{"formula": "rocksalt germanium telluride", "experimental value": "volume = 26.81 Å³/atom (diffraction)", "xc": "DFT-PBEsol", "V/N [A^3/atom]": 25.8}
{"formula": "monoclinic ZrO2", "sg": "P21/c", "case": "+2% uniaxial strain along [010]", "experimental value": "unstrained ZrO2 (P21/c): volume = 11.73 Å³/atom (298 K, diffraction)", "xc": "DFT-PBEsol", "V/N [A^3/atom]": 11.7}
{"formula": "PbGe3", "sg": "R3m", "xc": "DFT-PBE", "V/N [A^3/atom]": 28.7}
{"formula": "Sr4SSe3", "sg": "R-3m", "xc": "DFT-PBE", "V/N [A^3/atom]": 30.4}
{"formula": "BaPbSn₂O₆", "sg": "Amm2", "xc": "vdW-DF", "V/N [A^3/atom]": 15.4}
{"formula": "ReSSe", "sg": "P6₃mc", "xc": "PBE+D3(BJ)", "V/N [A^3/atom]": 17.8}
{"formula": "Fe₃Pt₂Pd₃Ni₄", "sg": "P2/m", "xc": "EAM (force field)", "V/N [A^3/atom]": 12.6}
{"formula": "SiSn", "sg": "P63mc", "xc": "DFT-PBEsol", "V/N [A^3/atom]": 26.9}
{"formula": "elpasolite cesium silver indium chloride", "case": "biaxially strained by +1.5% in the (001) plane", "experimental value": "unstrained Cs2AgInCl6 (Fm-3m): volume = 28.68 Å³/atom (213 K, diffraction)", "xc": "DFT-PBE", "V/N [A^3/atom]": 30.9}
{"formula": "Na3MnCPO7", "sg": "P21/m", "case": "+1.6% uniaxial strain along [010]", "experimental value": "unstrained Na3MnCPO7 (P21/m): volume = 12.04 Å³/atom (diffraction)", "xc": "DFT-PBEsol", "V/N [A^3/atom]": 12.1}
{"formula": "cadmium sulphide", "sg": "P6₃mc", "experimental value": "CdS (F-43m): volume = 24.81 Å³/atom (diffraction)", "xc": "Stillinger-Weber (force field)", "V/N [A^3/atom]": 24.8}
{"formula": "YInN₂", "sg": "P4/mmm", "case": "biaxially strained by +2% in the (001) plane", "xc": "DFT-PBEsol", "V/N [A^3/atom]": 13.9}